Calculated properties

| Crystal | Space group | Case | Method | Remark | Result | experiment |
|---|---|---|---|---|---|---|
| tetragonal NaMgAs | P4/nmm | - | r2SCAN | - | mean lattice thermal conductivity at 300 K 2.575 W/(m K); lattice thermal conductivity across the c axis at 300 K 3.044 W/(m K); lattice thermal conductivity along the c axis at 300 K 1.637 W/(m K); mean lattice thermal conductivity at 300 K with a single isotope of each element 2.630 W/(m K) | - |
| orthorhombic barium orthothiosilicate | Ama2 | - | PET-OMAD-S (machine-learned potential) | - | bulk modulus 33 GPa | - |
| tetragonal ZrCuSi$_2$ | P4/nmm | - | mBEEF | - | volume 15.3 Å³/atom | - |
| tetragonal LaSc$_2$InN | P4/mmm | - | BEEF-vdW | - | formation energy -0.87 eV/atom | - |
| cubic CsNa$_2$Bi | Fm-3m | - | AM05 | - | lowest optical phonon at the zone centre (negative if imaginary) 50.58 cm⁻¹ | - |
| tetragonal InZr$_3$ | I4/mmm | - | r2SCAN+rVV10 | - | density of states within about 0.2 eV of the Fermi level 0.839 states/eV per atom; mean Fermi velocity 3.324 10⁵ m/s | - |
| trigonal TiVS$_2$Se$_2$ | P-3m1 | - | r2SCAN+D3(BJ)+SOC | - | net magnetic moment 0.17 μB/atom | - |
| trigonal MnNi$_3$Ga$_2$ | P-3m1 | -1.5% biaxial strain in the (0001) plane | r2SCAN | - | strain normal to the (0001) plane 0.966 % | - |
| LaAu2Zn2B | P4/mmm | on the lattice of LaRh2Zn2B | r2SCAN | - | mean distance to the nearest neighbour 2.321 Å; mean distance from the Au site to its 2 nearest neighbours 2.066 Å | - |
| orthorhombic ordered NbW$_{0.5}$Mo$_{0.5}$ | Pmmm | - | vdW-DF2 | - | density of states within about 0.2 eV of the Fermi level 0.735 states/eV per atom; mean Fermi velocity 6.362 10⁵ m/s; shear modulus (Hill average) 67.95 GPa; Young's modulus (Hill average) 183.1 GPa; Poisson's ratio (Hill average) 0.347; longitudinal speed of sound in a polycrystal 5.189 km/s | - |
| tetragonal zinc(II) sulfide | I4/m | - | r2SCAN | - | density 3.476 g/cm³; mean distance to the nearest neighbour 2.282 Å; lattice constant a 9.857 Å; lattice constant c 3.833 Å; mean distance from the S site to its 4 nearest neighbours 2.347 Å | ZnS (phase not stated): density = 4.1 g/cm³ (Ag-activated, small amount) |
| orthorhombic Ti$_3$In$_5$ | Pmmm | - | PBEsol | - | elastic Debye temperature 317.8 K | - |
| orthorhombic HfIrCuAl | Imm2 | - | PBEsol | - | density of states within about 0.4 eV of the Fermi level 0.556 states/eV per atom | - |
| hexagonal Cd$_2$MnS$_3$ | P6$_3$mc | - | LDA | not the ground state; doubtful: it includes the strain energy of another functional's geometry | formation energy -0.48 eV/atom | - |
| hexagonal HfAu$_5$ | P-62m | - | revTPSS | - | formation energy -0.32 eV/atom | - |
| trigonal Hf$_3$PtS$_3$Se$_5$ | P3m1 | +2% biaxial strain in the (0001) plane, other dimensions held | r2SCAN+rVV10 | - | lowest optical phonon at the zone centre (negative if imaginary) 14.73 cm⁻¹ | - |
| HfRuN | P4/nmm | - | HSE06 | - | density of states within about 0.2 eV of the Fermi level 0.368 states/eV per atom | - |
| L12 Pt$_3$Sn | Pm-3m | - | optPBE-vdW | - | volume 17.0 Å³/atom | volume = 16.00 Å³/atom (diffraction) |
| Cs2ZrCl6 | P-3m1 | - | HSE12+SOC | doubtful | hole mass (harmonic mean over directions) 4.237 m_e | - |
| Ta2Nb4MoW5 | Cm | - | HSE06 | - | density of states within about 0.4 eV of the Fermi level 0.639 states/eV per atom; energy of mixing from TaNb2Mo3 and TaNb2W3 in the P2/m structure -0.483 meV/atom | - |
| Cu2GaBS4 | I-4 | - | HSE06 | - | volume 16.5 Å³/atom | - |
| triclinic BiTeH | P-1 | - | rVV10 | - | formation energy -0.02 eV/atom | - |
| tetragonal Ag$_2$CoBr$_4$ | I-42m | - | PBEsol | - | transverse speed of sound in a polycrystal 0.962 km/s; elastic Debye temperature 104.9 K | - |
| Mo2CuGa | Pmmm | on the lattice of V2CuGa | r2SCAN | doubtful | lowest optical phonon at the zone centre (negative if imaginary) 37.96 cm⁻¹ | - |